DFT results

Formula; Space group; System; experiment; Method; Remark; Result
β-SrSi2; I41/amd; (110) surface, 10.9 Å film; -; DFT (r2SCAN); -; density of electronic states g(E) within roughly 0.2 eV on either side of the Fermi level 0.376 states/eV per atom
ZrTiO4; P2/c; -; ZrTiO4 (alloy, Pbcn): band gap 3.65 eV (diffuse reflectance at room temperature); DFT (PBE); -; "calculated largest energy gap near the Fermi level 2.806 eV; calculated HOMO-LUMO gap 2.806 eV"
3R-WS2; R3m; sheet, 3 layers; -; LDA+SOC; doubtful; E_vac − E_CBM 4.25 eV
MnP-type NiSi; Pnma; (100) surface, 10.3 Å film; NiSi (Pnma): work function 4.7 eV; DFT (PBEsol); -; work function φ 4.71 eV
NiAs-type IrSn; -; (10-10) slab, 13.8 Å film; -; PET-OMat-S (machine-learned potential); -; E_surf 1.08 J/m2
monoclinic GeSiO₄; P2₁; (001) slab, 21.4 Å film; -; PBE0@PBE; -; calculated VBM–CBM gap 5.24 eV
alpha-LiAlO2; R-3m; -; -; r2SCAN+D3(BJ)-ATM; -; bulk modulus 160 GPa
trigonal YBr; P-3m1; 2D form, 2 layers; -; rVV10; -; density of electronic states g(E) within roughly 0.2 eV on either side of the Fermi level 1.371 states/eV per atom
monoclinic Zr₂WTiSe₈; C2/m; 2D form, 1 layer; -; rev-vdW-DF2; -; formation energy from the elements -0.92 eV per atom
trigonal SnGe₆Pb; P3m1; In incorporated on the Ge sublattice (In_Ge) (site 4 of 6), 1 in 24; -; PW91; doubtful: it includes the strain energy of another functional's geometry; ΔE_sub 0.07 eV
rhombohedral BaCaF₄; R-3m; (11-20) slab, 4.2 Å film; -; HSE06@PBE; -; E_vac − E_CBM 0.93 eV
CeCu2SiGe; I4mm; -; -; DFT (PBE); -; mean atomic volume 17.0 Å3/atom
FeI2; P-3m1; Cu substituting for Fe, 1 in 8; -; rev-vdW-DF2; -; "density of electronic states g(E) within roughly 0.4 eV on either side of the Fermi level 1.037 states/eV per atom; spin polarisation of the electronic states near the Fermi level -11.86 %; net μ_spin per cell 3.308 Bohr magnetons; largest local magnetic moment (spin contribution) 3.379 Bohr magnetons"
alpha-quartz GeO2; P3121; (0001) surface, 9.6 Å film; -; DFT (PBE); -; E_surf 0.50 J/m2
monoclinic Bi₂TeSSe; Pm; -; -; RPBE+D3; -; electron effective mass m* 0.17 m₀
rhombohedral CoSnCl₆; R3; 2D form, 1 layer; -; DFT (LDA); -; work function φ 6.44 eV
fluorite-type CoSi2; Fm-3m; -; volume 12.87 Å³/atom (diffraction); PET-OMAD-S (machine-learned potential); -; mean atomic volume 12.5 Å3/atom
AlCo; P-6m2; (11-20) surface, 6.8 Å film; -; DFT (PBE); -; "density of electronic states g(E) within roughly 0.2 eV on either side of the Fermi level 0.946 states/eV per atom; spin polarisation of the electronic states near the Fermi level -29.95 %; largest local magnetic moment (spin contribution) 1.162 Bohr magnetons"
monoclinic Cd₃ZnSe₄; Cm; -; -; Stillinger-Weber (force field); -; mean atomic volume 26.4 Å3/atom
orthorhombic FeSbO₄; Cmmm; F incorporated on the O sublattice (F_O) (next to 1 Fe and 2 Sb), 1 in 16; -; DFT (LDA); doubtful; "net μ_spin per cell 0.035 Bohr magnetons; largest local magnetic moment (spin contribution) 3.653 Bohr magnetons"
monoclinic Li₂ScAg₂; C2/m; (110) slab, 10.4 Å film; -; DFT (PBEsol); -; density of electronic states g(E) within roughly 0.2 eV on either side of the Fermi level 0.560 states/eV per atom
MgZnO₂; -; (11-20)-oriented film, about 8 Å thick ({110} on the underlying cubic axes), with Hg for the outermost Zn; -; DFT (PBE); -; E_vac − E_VBM 4.92 eV
trigonal LiNbO₃; -; -; electronic permittivity 4.5 (single crystal, at 1060 nm, square of refractive index at 1.06 um), refractive index 2.286 (trigonal, at 633 nm), size of the birefringence 0.09 (single crystal, at 589 nm); DFT (PBE); -; "orientationally averaged electronic relative permittivity εr,∞ 5.396; static refractive index n(0) averaged over directions 2.323; ne − no -0.037"
cubic ZrOS; -; -; -; hybrid DFT (HSE06); -; calculated Eg (direct) 4.289 eV